First-principles data

## BaSrCdP2 [Cmc21]
LDA+U results
calculated lowest direct band-gap energy E_dir: 0.750 eV

## CaAuF5 [P-1], biaxially strained by -1% in the (001) plane
HSE06 results
calculated lowest direct band-gap energy E_dir: 4.671 eV

## 3R-silver indium oxide
HSE06 results
calculated lowest direct band-gap energy E_dir: 2.537 eV
experiment: smallest direct gap = 3.0 eV (3-layer polytype, powder, diffuse reflectance)

## scheelite-type calcium molybdate, under biaxial strain of +2% in the (001) plane, other dimensions fixed
RS-DDH results
calculated lowest direct band-gap energy E_dir: 5.888 eV
experiment: unstrained CaMoO4 (tetragonal scheelite, I41/a): band gap = 3.79 eV (powder, UV-vis diffuse reflectance)

## Ga2TeS [P63mc], at 4 GPa
vdW-DF3-opt1 results
calculated lowest direct band-gap energy E_dir: 0.395 eV

## BeMgGeTe4 [I-4]
HSE06 results
calculated lowest direct band-gap energy E_dir: 1.866 eV

## Mg2SnSiN4 [I-42m]
r²SCANh results
calculated lowest direct band-gap energy E_dir: 3.075 eV

## Ca2AuP [Fm-3m]
MS2 results
calculated lowest direct band-gap energy E_dir: 0.513 eV

## KNa4Cl5 [R-3m]
DD-r²SCANH+SOC results
calculated lowest direct band-gap energy E_dir: 8.673 eV

## Zn5Se4Te [I-4m2], biaxially strained by +1% in the (100) plane
HSEsol results
calculated lowest direct band-gap energy E_dir: 1.876 eV
strain-induced change in total energy: 1.774 meV/atom
average in-plane stress (tensile positive): 1.199 GPa

## Pb6Se3TeS2 [C2/m]
WC results
remark: doubtful: the gap is so narrow that the bands may be crossed or inverted
calculated lowest direct band-gap energy E_dir: 0.113 eV

## Rb2Ba2AsSb [P4mm]
TASK results
calculated lowest direct band-gap energy E_dir: 2.423 eV